At the GGA-PBEsol level, rosiaite (lead metaantimonate) ((0001) plane strained biaxially by -4.5%) shows a volume of 14.1 Å³ per atom. Experimentally, unstrained PbSb2O6 (P-31m) has a volume of 14.54 Å³/atom (diffraction). At the LAK level, ordered Mg0.25Cd0.25Hg0.5Te (P4mm) shows a theoretical band gap of 0.00 eV.